{"compound": "cubic VCoSi (vanadium cobalt silicide)", "space_group": "F-43m, no. 216", "method": "GGA-PBEsol", "mean atomic volume [Å³ per atom]": 12.9, "experiment": "VCoSi (Pnma): volume 12.23 Å³/atom (293 K, diffraction)"}